DFT results

Pt2Be [Pnma, no. 62] by r2SCAN -> E_f -0.52 eV/atom
CoSe2Cl2 [P2/m, no. 10] by r²SCAN+rVV10, from the optical spectrum -> conduction-electron plasma energy 2.47 eV
LaRhSi2 [Cmcm, no. 63] by r²SCAN+rVV10 -> calculated band gap 0.00 eV; vs lab value: band gap 0 eV (oC16 (CeNiSi2 type), a metal, no gap)
NO2Cl [P21, no. 4] by r2SCAN -> main component V_zz of the chlorine EFG tensor 45.78 10²¹ V/m², asymmetry parameter of the electric field gradient at the chlorine site 0.14, ³⁵Cl nuclear quadrupole resonance frequency 45.36 MHz, ³⁵Cl nuclear quadrupole coupling constant 90.44 MHz
CrO2F2 [P-421m] by HSE06 -> calculated lowest direct bandgap 4.43 eV
Rh2O3(II) by r2SCAN -> bulk modulus K 263 GPa
SrPtBi [Pnma] by r²SCAN+rVV10, from the optical spectrum -> conduction-electron plasma energy 3.08 eV
Ba2Pd3Ge5 [Ibam] by r2SCAN -> cell volume per atom 21.3 Å³ per atom
ζ′-Au5Sn by r2SCAN -> net magnetic moment μ 0.00 Bohr magnetons per atom
Hf5Al4 [P63/mcm, no. 193] by r2SCAN -> E_f -0.37 eV/atom
cubic CsPbF3 by the Bethe-Salpeter equation (on r²SCAN's bands) -> S_1 exciton binding energy (BSE) 0.466 eV, first bright exciton energy above S_1 0.000 meV, total oscillator strength of the first bright excitonic transition 3.10 per nm³, exciton singlet–triplet splitting 215.9 meV
Os2VGa [Fm-3m, no. 225] by r²SCAN+rVV10 -> cell volume per atom 13.5 Å³ per atom
Tl2O [R-3m, no. 166] by r2SCAN -> density 9.83 g/cm3, energy relative to competing phases -92 meV atom⁻¹, crystal binding energy relative to isolated atoms 3.00 eV/atom; vs lab value: density 10.36 g/cm³ (rhombohedral), cohesive energy 2.69 eV per atom (heats of formation)
SrCdSn [Pnma, no. 62] by r2SCAN -> density 6.05 g/cm3, energy relative to competing phases 5 meV atom⁻¹, crystal binding energy relative to isolated atoms 2.67 eV/atom, DOS at E_F 0.15 per eV per atom
alpha-MoO3 by r²SCAN+rVV10 -> minimum optical vibrational frequency 51 cm^-1, ω_max(Γ) with LO–TO splitting 1061 cm^-1
K2Cu2Te5 [Cmcm, no. 63] by r²SCAN+rVV10 -> net magnetic moment μ 0.00 Bohr magnetons per atom
Cd2Al3O6 [I-43m, no. 217] by r2SCAN -> E_f -2.53 eV/atom
Y2ONCl [P3m1, no. 156] by r²SCAN+D4 -> density 4.62 g/cm3, energy relative to competing phases 51 meV atom⁻¹
TiNb2Ge2 [P4/mbm, no. 127] by r2SCAN -> cell volume per atom 16.4 Å³ per atom
TlI-type AgCl by r2SCAN (remark: without LO-TO splitting) -> ω_max(Γ) 181 cm^-1; vs lab value: AgCl (Fm-3m): highest zone-centre phonon 119 cm⁻¹ (25 K, far-infrared reflection)
alpha-Ga4GeO8 by r2SCAN (remark: without LO-TO splitting) -> ω_max(Γ) 821 cm^-1
HfCuSiAs [P4/nmm, no. 129] by r2SCAN -> phonon-limited resistivity at 300 K along the most conductive direction (r2SCAN) 12.17 μΩ-cm, resistivity anisotropy ρ_max/ρ_min (r2SCAN) 4.2, r2SCAN electron-phonon resistivity at 77 K in the Ziman approximation 1.74 μΩ-cm, phonon-limited (1/ρ)(dρ/dT) at T = 300 K from r2SCAN 0.40 % per K, r2SCAN Drude scattering time τ at 300 K 23.7 fs, Drude plasma frequency calculated with r2SCAN 3.55 eV
CsPdPSe4 [I4/mcm] by r²SCAN+rVV10 -> static relative permittivity 6.0
SrClF [P-62m] by r2SCAN -> electronic contribution to the dielectric constant 2.79, minimum optical vibrational frequency -58 cm^-1, maximum phonon frequency ω_max 295 cm^-1; vs lab value: SrClF (P4/nmm): electronic permittivity 2.645 (along c)
Cs3Bi [Fm-3m, no. 225] by r²SCAN+rVV10 -> cell volume per atom 49.0 Å³ per atom
Ga2S3 [Imm2, no. 44] by r2SCAN -> calculated band gap 1.95 eV; vs lab value: Ga2S3 (Cc): band gap 3.2 eV
Pr2ScRhO6 [P21/c, no. 14] by PBEsol (remark: 4f moments left out) -> net magnetic moment μ 0.00 Bohr magnetons per atom
Tl2VO2F3 [Cm, no. 8] by r²SCAN, of the electrons alone, at long wavelengths -> refractive index (RI) 1.823, birefringence 0.195
beta-PbO [Pbcm] by r2SCAN -> E_f -1.22 eV/atom; vs lab value: formation enthalpy -218 kJ/mol (298 K, yellow form)
ThGa2 [P6/mmm] by r2SCAN -> density 9.27 g/cm3, crystal binding energy relative to isolated atoms 4.61 eV/atom, DOS at E_F 0.186 per eV per atom
K2Ta2WO9 [Cm, no. 8], without spin polarization by r2SCAN -> cell volume per atom 13.1 Å³ per atom
Sr2NI [P-3m1, no. 164] by r²SCAN+rVV10 -> net magnetic moment μ 0.00 Bohr magnetons per atom